HSE06 gives Hf2Sc3N4 [C2/m] a theoretical VBM–CBM gap of 0.00 eV. PBEsol gives AuRh2La2 [Cmmm] a theoretical VBM–CBM gap of 0.00 eV. r2SCAN gives HgAg2SiOTeSe2 [Cm] a theoretical VBM–CBM gap of 0.30 eV. HSE12 gives a 2D form of nickel(IV) oxide [R-3m] (1L nanosheet) a theoretical VBM–CBM gap of 3.56 eV. r2SCAN predicts that ZnSr2LaBa [Cmcm] has a theoretical VBM–CBM gap of 0.00 eV. HSE06 predicts that W2Nb (10-10) [P-3m1] (film thickness 7.8 Å) has a theoretical VBM–CBM gap of 0.00 eV. PBEsol predicts that the (010) surface of wolframite-type GaTaO4 [P2/c] (11.2 Å film) has a theoretical VBM–CBM gap of 3.18 eV. In the lab, bulk GaTaO4 (P2/c) shows a band gap of 4.61 eV (powder, diffuse reflectance). HSE06 predicts that Nb3TaMg8O18 [P3] has a theoretical VBM–CBM gap of 5.45 eV. BLYP predicts that a (10-11) slab of SnFe3Ge (ca. 8 Å thick, in the ordered crystal's own setting, outermost Fe sites occupied by Os) has a theoretical VBM–CBM gap of 0.00 eV. HSE12 gives Ga2In2Au7 [C2/m] a theoretical VBM–CBM gap of 0.00 eV. r2SCAN predicts that arsenopyrite-type rhodium diantimonide (001) (film thickness 6.0 Å) has a theoretical VBM–CBM gap of 0.00 eV. PBEsol gives ScInN2 [Pmc2_1] a theoretical VBM–CBM gap of 1.71 eV.